First-principles data

According to r2SCAN, Fe5Pt4 (space group I4/mmm) has a largest atomic magnetic moment of 3.20 μ_B, a net magnetization of 1.59 T, an absolute value of the spin polarization at EF of 55 % and a min(E_non-FM) − EFM of 96 meV per magnetic atom.
According to r²SCAN+rVV10, O3-lithium chromite has a largest atomic magnetic moment of 2.36 μ_B, a net magnetization of 0.00 T and a min(E_non-FM) − EFM of -70 meV per magnetic atom. Measurements on it find an ordered moment of 2.68 μB (for Cr, neutron diffraction).
At the HSE06 level, CrSnSbO6 (space group P4_2nm) (remark: the magnetic order is undecided) shows a largest atomic magnetic moment of 2.47 μ_B, a net magnetization of 0.00 T and a min(E_non-FM) − EFM of -1 meV per magnetic atom.
At the r²SCAN+U+rVV10 level, CaMo2O4 (space group Fd-3m) shows a largest atomic magnetic moment of 1.76 μ_B, a net magnetization of 0.00 T and a min(E_non-FM) − EFM of -88 meV per magnetic atom.
At the r2SCAN level, V4Ga2N (space group I4_1/amd) shows a largest atomic magnetic moment of 0.91 μ_B, a net magnetization of 0.32 T, an absolute value of the spin polarization at EF of 15 % and a min(E_non-FM) − EFM of -22 meV per magnetic atom.
At the r2SCAN level, Mn2CoAl2B2 (space group Cmmm) shows a largest atomic magnetic moment of 2.33 μ_B, a net magnetization of 0.00 T, an absolute value of the spin polarization at EF of 0.00 % and a min(E_non-FM) − EFM of -56 meV per magnetic atom.
At the r2SCAN level, Cd15PdO8Te8 (space group C2) shows a largest atomic magnetic moment of 0.77 μ_B, a net magnetization of 0.00 T and a min(E_non-FM) − EFM of -20 meV per magnetic atom.
According to r2SCAN, Zr3TiCu2 (space group Fd-3m) has a largest atomic magnetic moment of 0.26 μ_B, a net magnetization of 0.00 T, an absolute value of the spin polarization at EF of 0.00 % and a min(E_non-FM) − EFM of -4 meV per magnetic atom.
At the r2SCAN level, Ce3Ag4Sn4 (space group Immm) shows a largest atomic magnetic moment of 1.04 μ_B, a net magnetization of 0.00 T, an absolute value of the spin polarization at EF of 0.00 % and a min(E_non-FM) − EFM of -34 meV per magnetic atom.
According to r²SCAN+U, LuY15Mo16O48 (space group Cm) has a largest atomic magnetic moment of 1.67 μ_B, a net magnetization of 0.00 T and a min(E_non-FM) − EFM of -58 meV per magnetic atom.
At the r2SCAN level, CrMn8Ni9Al18 (space group C2/m) shows a largest atomic magnetic moment of 3.00 μ_B, a net magnetization of 0.63 T, an absolute value of the spin polarization at EF of 2 % and a min(E_non-FM) − EFM of 13 meV per magnetic atom.
At the r2SCAN level, MnNi2 (space group I41/amd) (remark: the magnetic order is undecided) shows a largest atomic magnetic moment of 3.56 μ_B, a net magnetization of 1.65 T, an absolute value of the spin polarization at EF of 35 % and a min(E_non-FM) − EFM of 2 meV per magnetic atom.
At the r²SCAN+rVV10 level, FeIrSb4C6O6F26 (space group P1) (remark: the magnetic order is undecided) shows a largest atomic magnetic moment of 3.73 μ_B, a net magnetization of 0.09 T and a min(E_non-FM) − EFM of 0.0 meV per magnetic atom.
According to r2SCAN, Sr4CoIr3O12 (space group P-1) has a largest atomic magnetic moment of 2.75 μ_B, a net magnetization of 0.38 T, an absolute value of the spin polarization at EF of 99 % and a min(E_non-FM) − EFM of 13 meV per magnetic atom.
At the r2SCAN level, Ba6Pd2O (space group C2/c) (remark: the magnetic order is undecided) shows a largest atomic magnetic moment of 0.03 μ_B, a net magnetization of 0.03 T and an absolute value of the spin polarization at EF of 13 %.
At the r²SCAN+rVV10 level, Ca8Mn15CoSb16 (space group Cm) shows a largest atomic magnetic moment of 4.22 μ_B, a net magnetization of 0.08 T and a min(E_non-FM) − EFM of -217 meV per magnetic atom.
According to r2SCAN, Fe5Ni6Si (space group C2/m) has a largest atomic magnetic moment of 2.98 μ_B, a net magnetization of 1.57 T, an absolute value of the spin polarization at EF of 42 % and a min(E_non-FM) − EFM of 73 meV per magnetic atom.
At the r2SCAN level, Nb6Cr7 (space group R-3m) (remark: the magnetic order is undecided) shows a largest atomic magnetic moment of 1.23 μ_B, a net magnetization of 0.02 T, an absolute value of the spin polarization at EF of 2 % and a min(E_non-FM) − EFM of -3 meV per magnetic atom.
According to r2SCAN, CeCuIn (space group P-62m) (remark: the magnetic order is undecided) has a largest atomic magnetic moment of 1.05 μ_B, a net magnetization of 0.22 T, an absolute value of the spin polarization at EF of 51 % and a min(E_non-FM) − EFM of 0.0 meV per magnetic atom.
According to r2SCAN, Gd3Y5O12 (space group R-3) (remark: the magnetic order is undecided) has a largest atomic magnetic moment of 6.85 μ_B, a net magnetization of 0.00 T and a min(E_non-FM) − EFM of -2 meV per magnetic atom.
At the r2SCAN level, Ba2DyCu3O7 (space group Pmmm) (remark: 4f moments left out) shows a largest atomic magnetic moment of 0.40 μ_B, a net magnetization of 0.00 T, an absolute value of the spin polarization at EF of 0.00 % and a min(E_non-FM) − EFM of -26 meV per magnetic atom. Experimentally, it has an ordered moment of 7 μB (single crystal, for Dy, approximate, neutron diffraction).
According to r2SCAN, TiCuSn (space group P6_3mc) (remark: the magnetic order is undecided) has a largest atomic magnetic moment of 0.41 μ_B, a net magnetization of 0.00 T, an absolute value of the spin polarization at EF of 0.00 % and a min(E_non-FM) − EFM of -2 meV per magnetic atom.
According to r²SCAN+rVV10, MnNi4 (space group Cmmm) has a largest atomic magnetic moment of 3.51 μ_B, a net magnetization of 1.34 T, an absolute value of the spin polarization at EF of 44 % and a min(E_non-FM) − EFM of 32 meV per magnetic atom. When Ni0.8Mn0.2 (alloy) is measured, the ordered moment is 0.98 μB (for Mn, 96 K, in 20 kOe field, neutron diffuse scattering) and the saturation moment per atom is 0.43 μB (96 K, at elevated temperature, not extrapolated to 0 K, magnetization).
At the r²SCAN+rVV10 level, In15VSe16S8 (space group Cm) (remark: the magnetic order is undecided) shows a largest atomic magnetic moment of 1.66 μ_B, a net magnetization of 0.02 T and a min(E_non-FM) − EFM of 0.0 meV per magnetic atom.